When unstrained MnO (Fm-3m) is measured, the volume is 10.96 Å³/atom (diffraction).
Q: What does PBEsol give for MnO [R-3m, #166] ((0001) in-plane biaxial strain of -1.5%)?
A: The cell volume per atom is 10.3 Å3/atom.

Q: What does PBEsol give for a sheet of TiPtSe2Te2?
A: The calculated VBM–CBM gap is 0.00 eV.

Q: What does GFN1-xTB (tight binding) give for MoSeS [P-3m1] (-0.5% uniaxial strain along [11-20]) (remark: doubtful: it relaxed to a cell whose proportions differ from the given one's by over 8%)?
A: The energy difference ΔE with respect to the unstrained lattice is 0.191 meV atom⁻¹ and the uniaxial tensile stress (negative in compression) is -0.644 GPa.

Task: estimate the rSCAN result for a freestanding sheet of WTaS2Se2.
Answer: electronic density of states near the Fermi level (within about 0.2 eV) 0.513 states/eV per atom

Task: estimate the PBEsol result for Sn2CGe [P-4m2, #115].
Answer: electronic density of states near the Fermi level (within about 0.2 eV) 0.183 states/eV per atom and mean magnitude of the group velocity on the Fermi surface 3.887 10⁵ m/s

As measured, FeNi3 (Pm-3m) has an ordered moment of 2.75 μB (for Fe, neutron diffraction).
Task: estimate the WC result for FeNi3 [R-3m, #166].
Answer: electronic density of states near the Fermi level (within about 0.2 eV) 1.159 states/eV per atom, mean magnitude of the group velocity on the Fermi surface 2.777 10⁵ m/s, spin polarization near the Fermi level -69.03 % and largest atomic spin magnetic moment 2.507 μ_B

Q: What does PBE give for hexagonal close-packed Lu?
A: The electronic density of states near the Fermi level (within about 0.2 eV) is 1.716 states/eV per atom and the mean magnitude of the group velocity on the Fermi surface is 2.924 10⁵ m/s.

Task: estimate the PBEsol result for NiCoB [Fmmm, #69] (P = 8 GPa).
Answer: calculated VBM–CBM gap 0.00 eV

Q: What does PBE give for Pb2TiBeSr [P4/nmm, #129] (+1.5% (001) biaxial strain, out-of-plane dimension fixed)?
A: The calculated VBM–CBM gap is 0.00 eV.

Q: What does PBEsol give for a freestanding sheet of SbScSe2Te (remark: doubtful)?
A: The VBM depth below vacuum is 4.67 eV.

Task: estimate the vdW-DF-cx result for TiO2 [P42/nmc] (remark: doubtful: the cell is unstable against strain in DFT).
Answer: c11 304.8 GPa, c12 330.1 GPa, c13 71.90 GPa, c33 210.6 GPa and c44 -142.9 GPa

Q: What does PBE give for PbCsI2Br [Pmmm, #47] (relaxed from Pmmm) (remark: doubtful: it includes the strain energy of another functional's geometry)?
A: The heat of formation is -1.20 eV atom⁻¹.

Task: estimate the PET-OMAD-S+D3(BJ) (machine-learned potential) result for Hg4GaVO8 [F222].
Answer: cell volume per atom 14.1 Å3/atom

Task: estimate the PBE+D3 result for Cd2SSe [R3m, #160] ((0001) in-plane biaxial strain of +0.5%).
Answer: mh* (harmonic average over directions) 0.205 m_e, energy difference ΔE with respect to the unstrained lattice 0.369 meV atom⁻¹ and mean in-plane stress (negative in compression) 0.429 GPa

Task: estimate the PBE+rVV10L result for TaMoIn6 [P4/mmm].
Answer: total magnetic moment per atom 0.12 μB per atom

Task: estimate the PBEsol result for MnCoAsCl [P3m1] (at 4 GPa).
Answer: electronic density of states near the Fermi level (within about 0.2 eV) 0.674 states/eV per atom, mean magnitude of the group velocity on the Fermi surface 2.339 10⁵ m/s, spin polarization near the Fermi level -20.63 % and largest atomic spin magnetic moment 2.723 μ_B